1. Au2Gd2InLa in P-3m1: r²SCAN formation energy -0.75 eV/atom
2. LiCuAl2Se4 in I-4: r2SCANh formation energy -1.06 eV/atom
3. RbKO in F-43m: HSE formation energy -0.90 eV/atom
4. defect chalcopyrite Ga2S4Zn in I-4: HSEsol formation energy -0.88 eV/atom
5. NaAsSeS in Cc: rev-vdW-DF2 formation energy -0.61 eV/atom
6. ZnSeO3·H2O in Ama2: r2SCAN+D4 formation energy -1.16 eV/atom; vs observed: ZnSeO3(H2O) (P21/c): formation enthalpy = -943.9 kJ/mol (298 K, approximate, derived from dissolution enthalpy, acid solution calorimetry)
7. TlIrS2 in R-3m: r2SCAN+rVV10 formation energy -0.45 eV/atom
8. CoGa3 in P4_2/mnm: r²SCAN formation energy -0.19 eV/atom; vs observed: formation enthalpy = -118 kJ/mol, or -0.305 eV per atom (give or take 0.023, by high-temperature direct synthesis calorimetry)
9. NiFeO3 in R3: r²SCAN formation energy -1.32 eV/atom
10. B4CoNb3 in Immm: GGA-PBE formation energy -0.50 eV/atom
11. Ba4Cu3O12Sb in R-3m: r²SCAN formation energy -1.79 eV/atom
12. AgPtO3 in Fd-3m: r²SCAN formation energy -0.43 eV/atom
13. Cl6GaRb2Ti in C2/m: r2SCAN+U formation energy -1.81 eV/atom
14. BeLiO4P in I2_12_12_1: r²SCAN formation energy -2.61 eV/atom
15. H3Mn7Ti5 in P3: r²SCAN formation energy -0.17 eV/atom
16. AgAlF6Mg in P4_2/mmc: r²SCAN formation energy -3.24 eV/atom
17. CsZn4As3 in P4/mmm: GGA-PBE formation energy -0.31 eV/atom
18. LuO8RbW2 in Pbcn: HSE formation energy -2.55 eV/atom
19. LuNa3Sb2 in I-42d: r²SCAN formation energy -0.75 eV/atom
20. Br4InLa in Pmc2_1: optB86b-vdW formation energy -1.57 eV/atom
21. Cl6PbTl2 in P2_1/c: r2SCAN+rVV10 formation energy -1.11 eV/atom
22. BaPd2Sb2 in P4/mmm: r2SCAN+rVV10 formation energy -0.77 eV/atom
23. F7KW in Fmm2: r²SCAN formation energy -2.96 eV/atom
24. Ag3BiS3 in P-1: r2SCAN+D4 formation energy -0.24 eV/atom
25. Cl3H11Si4 in P1: r2SCAN+D4 formation energy -0.19 eV/atom
26. K2RuInH6 in Fm-3m: r²SCAN formation energy -0.10 eV/atom
27. Ba2MoNbO6 in P4_2/mmc: r2SCAN+U formation energy -3.00 eV/atom
28. CuF6FeLi in P4_2nm: GGA-PBEsol formation energy -2.09 eV/atom
29. Os3Sb4U3 in I-42d: r2SCAN+rVV10 formation energy -0.25 eV/atom
30. tetragonal PdO in P42/mmc: GGA-PBE formation energy -0.45 eV/atom; vs observed: formation enthalpy = -27.6 kcal/mol (298 K)
31. Ca5P4Sr in P-3m1: HSE formation energy -1.24 eV/atom
32. MoTi3 in Fm-3m: r²SCAN formation energy -0.01 eV/atom